Calculated properties

Formula; Symmetry; System; Method; Remark; Result; experimental value
monoclinic Ag2Ga2STe3; C2; at 3 gigapascals; HSE; -; "lattice constant a 12.80 angstrom; cell parameter along the b axis 6.208 angstrom; length of lattice vector c 6.044 angstrom; ρ_calc 5.958 g/cm^3; mean nearest-neighbor separation 2.459 angstrom; minimum first-shell coordination distance d_min of Ga 2.298 angstrom"; -
InGa4As2Sb3; R3m; +0.75% uniaxial strain along [0001]; r²SCAN; -; "lattice constant a 4.266 angstrom; length of lattice vector c 52.69 angstrom; ρ_calc 5.453 g/cm^3; mean nearest-neighbor separation 2.567 angstrom; minimum first-shell coordination distance d_min of In 2.632 angstrom; longest In–neighbour distance in the first coordination sphere 2.849 angstrom"; -
tetragonal Zr5Co; P4/mmm; -; r²SCAN; -; "lattice constant a 3.223 angstrom; length of lattice vector c 11.95 angstrom; ρ_calc 6.890 g/cm^3; mean nearest-neighbor separation 2.961 angstrom; minimum first-shell coordination distance d_min of Zr 2.755 angstrom; longest Zr–neighbour distance in the first coordination sphere 3.223 angstrom"; -
monoclinic CuAl6; C2/m; -; r²SCAN; -; "lattice constant a 9.365 angstrom; cell parameter along the b axis 2.787 angstrom; length of lattice vector c 8.181 angstrom; ρ_calc 3.513 g/cm^3; mean nearest-neighbor separation 2.679 angstrom; β angle of the conventional unit cell 93.39 °"; -
orthorhombic MgPb2S2Se; Immm; -; HSE; -; "lattice constant a 4.038 angstrom; cell parameter along the b axis 5.843 angstrom; length of lattice vector c 12.42 angstrom; ρ_calc 6.596 g/cm^3; mean nearest-neighbor separation 2.807 angstrom"; -
rhombohedral LiNi2IO6; R3; -; HSE; -; "lattice constant a 5.100 angstrom; length of lattice vector c 14.03 angstrom; ρ_calc 5.473 g/cm^3; mean nearest-neighbor separation 1.919 angstrom"; -
RbY2TlS4; P-6m2; -; HSE; -; "lattice constant a 4.037 angstrom; length of lattice vector c 15.18 angstrom; ρ_calc 4.619 g/cm^3; mean nearest-neighbor separation 2.891 angstrom"; -
cubic GeF4; I-43m; -; HSE06+D3; -; "lattice constant a 5.476 angstrom; ρ_calc 3.006 g/cm^3; mean nearest-neighbor separation 1.690 angstrom; minimum first-shell coordination distance d_min of Ge 1.690 angstrom; longest Ge–neighbour distance in the first coordination sphere 1.690 angstrom"; a = 5.485 Å (cubic, 213 K), density = 3.148 g/cm³ (solid)
orthorhombic In3Al2P3As2; Imm2; -; r²SCAN; -; "lattice constant a 4.099 angstrom; cell parameter along the b axis 4.109 angstrom; length of lattice vector c 29.11 angstrom; ρ_calc 4.343 g/cm^3; mean nearest-neighbor separation 2.492 angstrom"; -
rhombohedral SrPdH6; R-3m; -2.25% axial strain in the [0001] direction; r²SCAN; -; "lattice constant a 4.852 angstrom; length of lattice vector c 12.05 angstrom; ρ_calc 4.057 g/cm^3; mean nearest-neighbor separation 1.749 angstrom; minimum first-shell coordination distance d_min of H 1.617 angstrom; longest H–neighbour distance in the first coordination sphere 1.617 angstrom"; -
χ-WCo3; -; -1% (0001) biaxial strain; r²SCAN; -; "lattice constant a 5.002 angstrom; length of lattice vector c 4.133 angstrom; ρ_calc 13.37 g/cm^3; mean nearest-neighbor separation 2.457 angstrom; minimum first-shell coordination distance d_min of W 2.501 angstrom; longest W–neighbour distance in the first coordination sphere 2.540 angstrom"; unstrained WCo3 (hP8, P63/mmc): a = 5.13 Å
La4Se3SCl4; Pm; -; r²SCAN; -; "lattice constant a 7.600 angstrom; cell parameter along the b axis 4.348 angstrom; length of lattice vector c 9.114 angstrom; ρ_calc 5.329 g/cm^3; mean nearest-neighbor separation 2.963 angstrom; β angle of the conventional unit cell 90.22 °"; -
monoclinic CsKIn2O2; Cm; -; HSE; -; "lattice constant a 13.93 angstrom; cell parameter along the b axis 3.574 angstrom; length of lattice vector c 6.536 angstrom; ρ_calc 4.580 g/cm^3; mean nearest-neighbor separation 2.434 angstrom; β angle of the conventional unit cell 105.0 °"; -
β-Al2TiO5; Cmcm; +0.75% biaxial strain in the (100) plane; r²SCAN; -; "lattice constant a 3.569 angstrom; cell parameter along the b axis 9.417 angstrom; length of lattice vector c 9.743 angstrom; ρ_calc 3.687 g/cm^3; mean nearest-neighbor separation 1.852 angstrom; minimum first-shell coordination distance d_min of O 1.836 angstrom"; "Al2TiO5 (orthorhombic pseudobrookite type, Cmcm): a = 3.593, b = 9.431, c = 9.637 Å (powder, 300 K, Cmcm setting, time-of-flight neutron diffraction, on the paper's own axes); unstrained Al2TiO5 (Cmcm): density = 3.702 g/cm³"
Hf3TiPd2; P4mm; -; r²SCAN; -; "lattice constant a 3.230 angstrom; length of lattice vector c 10.61 angstrom; ρ_calc 11.95 g/cm^3; mean nearest-neighbor separation 2.830 angstrom; mean bond length at the Ti site for 14-fold coordination 3.033 angstrom"; -
monoclinic InVO4; C2/m; -; r²SCAN; -; "lattice constant a 10.30 angstrom; cell parameter along the b axis 9.429 angstrom; length of lattice vector c 7.058 angstrom; ρ_calc 4.603 g/cm^3; mean nearest-neighbor separation 1.769 angstrom; β angle of the conventional unit cell 104.8 °"; "a = 10.271, b = 9.403, c = 7.038 Å (powder X-ray diffraction, on the paper's own axes); InVO4 (phase not stated): density = 4.61 g/cm³ (crystalline phase)"
tetragonal KO; P42/mnm; -; HSE; doubtful: two programs disagree under PBEsol; lattice constant a 5.934 angstrom; -
Hf3TaC4; Cmmm; -; r²SCAN; -; "lattice constant a 6.499 angstrom; cell parameter along the b axis 9.170 angstrom; length of lattice vector c 3.244 angstrom; ρ_calc 13.13 g/cm^3; mean nearest-neighbor separation 2.276 angstrom"; -
cubic Ba2LuPO6; Fm-3m; -; r²SCAN; -; "lattice constant a 7.961 angstrom; ρ_calc 7.590 g/cm^3; mean nearest-neighbor separation 2.017 angstrom; minimum first-shell coordination distance d_min of Ba 2.824 angstrom; longest Ba–neighbour distance in the first coordination sphere 2.824 angstrom"; -
cubic Cs2LiTlCl6; Fm-3m; -; HSE; -; "lattice constant a 10.49 angstrom; ρ_calc 3.968 g/cm^3; mean nearest-neighbor separation 2.826 angstrom"; -
BaAl2O4; C2; -; GGA-PBEsol; -; "lattice constant a 8.984 angstrom; cell parameter along the b axis 5.189 angstrom; length of lattice vector c 8.871 angstrom; ρ_calc 4.101 g/cm^3; mean nearest-neighbor separation 1.899 angstrom; β angle of the conventional unit cell 90.60 °"; BaAl2O4 (P63): density = 3.99 g/cm³
orthorhombic Nb2Pd; Fmmm; -1% (100) biaxial strain; r²SCAN; -; "lattice constant a 3.647 angstrom; cell parameter along the b axis 4.256 angstrom; length of lattice vector c 12.91 angstrom; ρ_calc 9.687 g/cm^3; mean nearest-neighbor separation 2.778 angstrom; minimum first-shell coordination distance d_min of Nb 2.778 angstrom"; -
Ni3InSn2; P6/mmm; -3% biaxial strain in the (0001) plane; r²SCAN; -; "lattice constant a 5.118 angstrom; length of lattice vector c 4.303 angstrom; ρ_calc 8.986 g/cm^3; mean nearest-neighbor separation 2.576 angstrom; minimum first-shell coordination distance d_min of Sn 2.610 angstrom; longest Sn–neighbour distance in the first coordination sphere 2.610 angstrom"; -
SrZn2InSi; C2; -; GGA-PBEsol; -; "lattice constant a 6.085 angstrom; cell parameter along the b axis 11.14 angstrom; length of lattice vector c 4.278 angstrom; ρ_calc 5.806 g/cm^3; mean nearest-neighbor separation 2.674 angstrom; mean bond length at the In site for 4-fold coordination 2.671 angstrom"; -
rhombohedral InGa4P3As2; R3m; +0.5% axial strain in the [11-20] direction; HSE; -; "lattice constant a 3.987 angstrom; length of lattice vector c 48.89 angstrom; ρ_calc 4.697 g/cm^3; mean nearest-neighbor separation 2.401 angstrom; minimum first-shell coordination distance d_min of In 2.494 angstrom; longest In–neighbour distance in the first coordination sphere 2.632 angstrom"; -
ScAl3N4; Amm2; -; r²SCAN; -; "lattice constant a 3.174 angstrom; cell parameter along the b axis 6.389 angstrom; length of lattice vector c 9.013 angstrom; ρ_calc 3.306 g/cm^3; mean nearest-neighbor separation 1.915 angstrom; minimum first-shell coordination distance d_min of N 1.871 angstrom"; -
cubic KNaTa2O6; Fm-3m; -; HSE; -; "lattice constant a 7.930 angstrom; ρ_calc 6.926 g/cm^3; mean nearest-neighbor separation 2.147 angstrom"; -
tetragonal In2Al3PAs4; I-4m2; at 8 gigapascals; r²SCAN; -; "lattice constant a 3.981 angstrom; length of lattice vector c 28.10 angstrom; ρ_calc 4.783 g/cm^3; mean nearest-neighbor separation 2.405 angstrom; minimum first-shell coordination distance d_min of In 2.536 angstrom; longest In–neighbour distance in the first coordination sphere 2.538 angstrom"; -
trigonal CaBi2O6; P-31m; +0.5% (0001) biaxial strain; HSE; -; "lattice constant a 5.531 angstrom; length of lattice vector c 5.016 angstrom; ρ_calc 6.924 g/cm^3; mean nearest-neighbor separation 2.135 angstrom; minimum first-shell coordination distance d_min of Ca 2.433 angstrom; longest Ca–neighbour distance in the first coordination sphere 2.433 angstrom"; -
hexagonal TaNi5; P-62m; -1.5% axial strain in the [0001] direction; r²SCAN; -; "lattice constant a 4.449 angstrom; length of lattice vector c 3.997 angstrom; ρ_calc 11.50 g/cm^3; mean nearest-neighbor separation 2.474 angstrom; minimum first-shell coordination distance d_min of Ni 2.457 angstrom; longest Ni–neighbour distance in the first coordination sphere 2.767 angstrom"; -
trigonal ZnS; P3m1; -1% (11-20) biaxial strain; r²SCAN; -; "lattice constant a 3.789 angstrom; length of lattice vector c 30.82 angstrom; ρ_calc 4.184 g/cm^3; mean nearest-neighbor separation 2.321 angstrom; minimum first-shell coordination distance d_min of S 2.320 angstrom; longest S–neighbour distance in the first coordination sphere 2.330 angstrom"; unstrained ZnS (phase not stated): density = 4.08 g/cm³
Ca2PtAuP2; Amm2; -; r²SCAN; -; "lattice constant a 8.307 angstrom; cell parameter along the b axis 4.129 angstrom; length of lattice vector c 7.139 angstrom; ρ_calc 7.245 g/cm^3; mean nearest-neighbor separation 2.622 angstrom; mean bond length at the Pt site for 3-fold coordination 2.382 angstrom"; -